Crystal; Space group; Theory; Result; measured
AgI; I4/mmm; the study of doping limits (r2SCAN+rVV10, against HSE06's band edges); E_pin(p-type) − E_VBM -0.49 eV; -
TaNb₂N₃; P-62m; DFT (r2SCAN); magnetic moment per atom 0.0 μB per atom; -
Mo₃Se₄; R-3; r2SCAN+rVV10; cell volume per atom 21 Å^3/atom; volume 21.06 Å³/atom (diffraction)
Ag₂Al₂TeS₃; C2; HSEsol; magnetic moment per atom 0.0 μB per atom; -